Computed values

Task: estimate the WC result for zinc-blende CdSe (F-43m).
Answer: electron effective mass 0.04 m_e
Measurements on CdSe (F-43m) find an electron mass of 0.119 m_e (film, doped, 10.5 nm, 4.2 K, cyclotron resonance).